{"compound": "YCo (11-20) surface", "space_group": "No. 194", "method": "DFT (r2SCAN)", "E_vac − EF [eV]": 3.72}
{"compound": "Ru2IrO7", "space_group": "No. 15", "method": "r2SCAN+rVV10", "formation energy [eV per atom]": -1.05}
{"compound": "Mn2Au3Sb3", "space_group": "No. 123", "method": "r2SCAN+rVV10", "formation energy [eV per atom]": -0.08}
{"compound": "Tb2Pt3Cr3Te6", "space_group": "No. 164", "method": "DFT (r2SCAN)", "remark": "4f levels left out", "computed VBM–CBM gap [eV]": 0.00}
{"compound": "L12 Mn3Ir", "space_group": "No. 221", "method": "DFT (LDA)", "noncollinear stabilization energy relative to the most stable collinear configuration [meV per magnetic atom]": 76.3, "stabilisation energy of non-collinear magnetic order at fixed crystal structure [meV per magnetic atom]": 76.3, "noncoplanar stabilization energy relative to the most stable coplanar or collinear spin configuration [meV per magnetic atom]": 0.0, "energy gain of the lowest magnetic state found (collinear or noncollinear) over the trial's own order [meV per magnetic atom]": 76.3, "angle between the closest noncollinear magnetic moments [degrees]": 120, "net magnetisation per magnetic atom with non-collinear spins allowed [μ_B]": 0.00}
{"compound": "AgVI3", "space_group": "No. 161", "method": "r2SCAN+U+rVV10", "remark": "not an altermagnet", "degree of spin polarisation of a current flowing in the best direction [%]": 0.00, "largest altermagnetic splitting between spin-up and spin-down bands [eV]": 0.00, "average altermagnetic (AM) splitting of opposite-spin bands [eV]": 0.000}
{"compound": "FeNi2", "space_group": "No. 71", "method": "DFT (r2SCAN)", "formation energy [eV per atom]": -0.09}
{"compound": "CaNbO2N", "space_group": "Pmc21", "method": "G0W0@r2SCAN, before the exciton", "computed G₀W₀ quasiparticle gap (excitonic effects neglected) [eV]": 2.97}
{"compound": "Sn2Si", "space_group": "No. 15", "method": "DFT (r2SCAN)", "calculated density [g/cm³]": 4.84, "energy relative to competing phases [meV atom⁻¹]": 54, "cohesive energy [eV per atom]": 3.68, "density of states at the Fermi energy [per eV per atom]": 0.00}
{"compound": "CoTiW2S6", "space_group": "Pmmn", "method": "r2SCAN+rVV10", "max. atomic moment [μ_B]": 1.72, "saturation magnetic polarisation Js [T]": 0.00, "magnitude of the spin polarisation P at the Fermi energy [%]": 0.00, "energy by which FM order is favored over the best competing order [meV per magnetic atom]": -80}
{"compound": "CoMoTeO6", "space_group": "No. 18", "method": "r2SCAN+U+rVV10", "shear elastic modulus [GPa]": 36, "Young's modulus of elasticity [GPa]": 92}
{"compound": "LiCoF4", "space_group": "No. 14", "method": "DFT (r2SCAN)", "computed Eg (direct) [eV]": 1.38}
{"compound": "Na2AgSiO4", "space_group": "No. 15", "method": "hybrid DFT (HSE06)", "computed VBM–CBM gap [eV]": 1.88}
{"compound": "WSe5", "space_group": "No. 2", "method": "r2SCAN+rVV10", "net magnetic moment μ [Bohr magnetons per atom]": 0.00}
{"compound": "La4BiSbO10", "space_group": "No. 2", "system": "spin polarization neglected", "method": "r2SCAN+rVV10", "calculated density [g/cm³]": 7.41, "cohesive energy [eV per atom]": 6.15}
{"compound": "GaNbMoO7", "space_group": "P21/c", "method": "r2SCAN+rVV10", "formation energy [eV per atom]": -2.35}
{"compound": "LaMoN3", "space_group": "No. 40", "method": "DFT (r2SCAN)", "calculated density [g/cm³]": 6.65, "energy relative to competing phases [meV atom⁻¹]": 93, "cohesive energy [eV per atom]": 5.79}
{"compound": "IrV2O6", "space_group": "No. 12", "method": "DFT (r2SCAN)", "volume [A^3/atom]": 10.1}
{"compound": "Fe4Co3Al14", "space_group": "No. 128", "method": "DFT (r2SCAN)", "remark": "the magnetic order is undecided", "max. atomic moment [μ_B]": 2.25, "saturation magnetic polarisation Js [T]": 0.38, "magnitude of the spin polarisation P at the Fermi energy [%]": 24, "energy by which FM order is favored over the best competing order [meV per magnetic atom]": 2.7}
{"compound": "Zn2SiO4", "space_group": "No. 14", "method": "the learned potential PET-MAD, at its own relaxed structure and not DFT's", "mean atomic volume of the MLFF-optimized structure [A^3/atom]": 12.24, "E_f (MLIP energies, MLIP-relaxed geometries) [eV per atom]": -2.229, "energy relative to competing phases from a machine-learning potential at its own optimized geometries [meV atom⁻¹]": 48, "measured": "Zn2SiO4 (R-3): volume 12.46 Å³/atom (diffraction), formation enthalpy -1636.7 kJ/mol, or -2.4233 eV/atom (298 K)"}
{"compound": "Mn2Ir3B2", "space_group": "Cmmm", "method": "DFT (r2SCAN)", "calculated density [g/cm³]": 13.94, "cohesive energy [eV per atom]": 5.94, "density of states at the Fermi energy [per eV per atom]": 0.441}
{"compound": "K2ReCl2F4", "space_group": "No. 4", "method": "DFT (r2SCAN)", "calculated density [g/cm³]": 3.39, "energy relative to competing phases [meV atom⁻¹]": 35, "cohesive energy [eV per atom]": 4.05}
{"compound": "Ni3SnO5", "space_group": "C2/c", "method": "r2SCAN+U+rVV10", "formation energy [eV per atom]": -1.39}
{"compound": "Mn4Fe6O15", "space_group": "No. 15", "method": "hybrid DFT (HSE06)", "volume [A^3/atom]": 10.1}